With r2SCAN+D3(BJ), we obtain for C10H6S2 (P-1) (at 2 GPa) a volume of 10 Å³/atom. In the lab, C10H6S2 (P-1) at ambient pressure shows a volume of 11.80 Å³/atom (298 K, diffraction).